Computed values

NiRhAs (space group P4/nmm, No. 129) | DFT (r2SCAN) (remark: without LO-TO splitting) | ω_max(Γ) 294 cm⁻¹
Sn₃O₄ (tritin tetraoxide) (space group P4₂/mbc, No. 135) | DFT (r2SCAN) (remark: without LO-TO splitting) | ω_max(Γ) 622 cm⁻¹; vs measured: Sn3O4 (monoclinic, P21/c): highest zone-centre phonon 700 cm⁻¹ (film, 295 K, Raman)